{"formula": "ordered Hf0.5Zr0.5N", "sg": "P6_3/mmc", "xc": "DFT (r2SCAN)", "crystallographic density Dx [g/cm³]": 10.40, "cohesive energy [eV atom⁻¹]": 7.38, "density of states at the Fermi energy [per eV per atom]": 0.061}
{"formula": "Y2O2(O2)", "sg": "C2/m", "xc": "DFT (r2SCAN)", "crystallographic density Dx [g/cm³]": 5.20, "decomposition energy (negative if stable) [meV/atom]": 1, "cohesive energy [eV atom⁻¹]": 6.50}
{"formula": "chromium titanium niobium oxide (CrTiNbO6)", "sg": "P4_2nm", "xc": "r²SCAN+U", "mean atomic volume [Å³/atom]": 10.7}
{"formula": "zirconium tantalum carbide (Zr2Ta2C3)", "sg": "C2/m", "case": "(001) face", "xc": "DFT (r2SCAN)", "surface energy [J/m^2]": 2.46}
{"formula": "ordered MgSe0.5S0.5", "sg": "P-4m2", "xc": "a fit to the RPA's screening (on r²SCAN's bands)", "reciprocal screening length [Å⁻¹]": 1.16}
{"formula": "lanthanum yttrium oxide (La3YO6)", "sg": "R-3", "case": "gap: HSE06, wavelength: 589, thickness: 500", "xc": "an independent-particle absorption spectrum (r²SCAN, shifted to HSE06's gap)", "calculated energy of the absorption threshold above the fundamental gap [eV]": 0.34, "optical constant n at 589 nm": 1.96, "refractive-index anisotropy at 589 nm": 0.009}
{"formula": "La2Be2GeO7", "sg": "P-42_1m", "xc": "DFT (r2SCAN)", "shear modulus G [GPa]": 75, "Young's modulus E [GPa]": 194}
{"formula": "CrO3 (chromic anhydride)", "sg": "Ama2", "xc": "HSE06+D3", "mean atomic volume [Å³/atom]": 14.2, "measured": "volume 14.71 Å³/atom (diffraction)"}